Simulation summary

* Sr4PbTe5 (space group R-3m, no. 166): r2SCAN+rVV10 calculated energy band gap 2.12 eV
* In4Te7Se3 (space group Pm, no. 6): G0W0 with spin-orbit coupling calculated energy band gap 1.77 eV
* CsPb2I5 (space group Cmmm, no. 65): r2SCAN+rVV10 calculated energy band gap 1.90 eV
* KNaCu6S4 (space group C2/m, no. 12): HSE06 calculated energy band gap 1.46 eV
* AgBiO2 (space group Pca21): HSE06+D3 calculated energy band gap 2.13 eV
* Zn2HfTiN4 (space group Pc, no. 7): DD-RSH-CAM with spin-orbit coupling calculated energy band gap 4.17 eV
* Nb2MoO8 (space group Cmm2), start: r²SCAN: GW (G0W0 from r2SCAN) calculated energy band gap 3.03 eV
* InPaO3 (space group R3m, no. 160), spin polarisation off: r2SCANh calculated energy band gap 2.73 eV
* CoZn3 (space group R3, no. 146): r²SCAN calculated energy band gap 0.00 eV
* Li5Mg2AlP4 (space group I-42m, no. 121): DD-r2SCANH calculated energy band gap 2.59 eV
* SrAlSn (space group Imm2): r²SCAN calculated energy band gap 0.00 eV
* Ca3Y2Cu5O10 (space group P4/mmm, no. 123): r²SCAN calculated energy band gap 0.00 eV
* Ge2SiO6 (space group P4_2/mnm, no. 136): HSE06 calculated energy band gap 4.73 eV
* Li5MgZnAs3 (space group P6_3mc, no. 186): r²SCAN calculated energy band gap 1.44 eV
* HgGa4As4Te (space group P1): HSE06 calculated energy band gap 0.88 eV
* NbSbO5 (space group C2, no. 5): HSE06 calculated energy band gap 4.26 eV
* Ca2La3Nb3O14 (space group P1, no. 1): r²SCAN calculated energy band gap 3.68 eV
* MnV5Cl12 (space group C2/m, no. 12): r2SCAN+U+rVV10 calculated energy band gap 3.08 eV
* Rb5Li8Mg6H8F17 (space group Amm2, no. 38): HSE06 calculated energy band gap 6.84 eV
* TaNi2Pt (space group Pmn2_1, no. 31): r²SCAN calculated energy band gap 0.00 eV
* TiSnF6 (space group P1, no. 1): r²SCAN calculated energy band gap 3.48 eV
* In4Se3 (space group Pnnm): HSE06 calculated energy band gap 0.60 eV; vs lab value: band gap = 0.65 eV (approximate)
* Cs2BaW2O8 (space group R-3m): HSE06 calculated energy band gap 6.51 eV
* K3V5O14 (space group P-1, no. 2): HSE06 calculated energy band gap 3.72 eV
* Li24B3As3(PO4)8 (space group P321): r2SCAN+rVV10 calculated energy band gap 0.98 eV
* Be(OH)2 (space group P2_12_12_1, no. 19): HSE06 calculated energy band gap 7.23 eV
* Fe2W3O8 (space group Cc, no. 9): r2SCAN+U calculated energy band gap 2.11 eV
* Ca2ZnSb2 (space group Pm): HSE06 calculated energy band gap 0.10 eV
* NaLiZrWN4 (space group Pc, no. 7): r²SCAN calculated energy band gap 2.85 eV
* TlGaTe2 (space group I4/mcm, no. 140): HSE06 calculated energy band gap 0.90 eV; vs lab value: band gap = 0.84 eV (thermal gap from electrical transport)
* CaNiCo2O6 (space group Cm, no. 8): HSE06 calculated energy band gap 2.95 eV
* BaPd2O3 (space group I4_1/amd, no. 141): HSE06 calculated energy band gap 2.76 eV